{"compound": "TaTlS3", "space_group": "No. 62", "method": "MS2", "cell volume per atom [Å3/atom]": 23.3, "observed": "volume = 22.97 Å³/atom (diffraction)"}
{"compound": "kotoite-type trimagnesium diborate", "method": "RPBE", "cell volume per atom [Å3/atom]": 9.9, "observed": "volume = 9.29 Å³/atom (diffraction)"}
{"compound": "α-CsCl", "space_group": "Pm-3m", "method": "HSEsol", "cell volume per atom [Å3/atom]": 33.8, "observed": "volume = 35.04 Å³/atom (diffraction)"}
{"compound": "tungsten(IV) chloride (WCl4)", "space_group": "No. 12", "method": "BEEF-vdW", "cell volume per atom [Å3/atom]": 26.2}
{"compound": "ThBa3Se7", "space_group": "No. 44", "method": "SCAN", "cell volume per atom [Å3/atom]": 31.9}
{"compound": "hexagonal titanium diboride", "method": "vdW-DF2", "cell volume per atom [Å3/atom]": 8.8, "observed": "volume = 8.59 Å³/atom (diffraction)"}
{"compound": "C15 Ir2Y", "method": "r2SCAN+D3", "cell volume per atom [Å3/atom]": 17.6, "observed": "volume = 17.58 Å³/atom (diffraction)"}
{"compound": "CdCl2-type manganous chloride", "method": "r2SCAN+U+rVV10", "cell volume per atom [Å3/atom]": 22.9}
{"compound": "FeGe(OH)6", "space_group": "P1", "method": "optB86b-vdW", "cell volume per atom [Å3/atom]": 7.5}
{"compound": "chalcopyrite CuGaS2", "space_group": "I-42d", "method": "revPBE+D3", "cell volume per atom [Å3/atom]": 18.2, "observed": "volume = 18.75 Å³/atom (diffraction)"}
{"compound": "BT4 (BaTi4O9)", "space_group": "No. 59", "method": "r2SCAN0", "cell volume per atom [Å3/atom]": 12.2}
{"compound": "pyrochlore La2Hf2O7", "space_group": "Fd-3m", "method": "optB86b-vdW", "cell volume per atom [Å3/atom]": 14.2}
{"compound": "full-Heusler MnRu2Si", "method": "BLYP", "cell volume per atom [Å3/atom]": 13.5}
{"compound": "tetragonal platinous sulfide", "method": "PBE0", "cell volume per atom [Å3/atom]": 18.6, "observed": "volume = 18.36 Å³/atom (diffraction)"}
{"compound": "1T-platinum disulphide", "method": "MACE-MPA-0 (a learned potential that was trained on PBE), at its own relaxed structure and not DFT's", "cell volume per atom [Å3/atom]": 20.7, "observed": "volume = 18.26 Å³/atom (diffraction)"}
{"compound": "barium zinc fluoride (BaZnF4)", "space_group": "No. 36", "method": "PBE0", "cell volume per atom [Å3/atom]": 15.2, "observed": "volume = 14.72 Å³/atom (113 K, diffraction)"}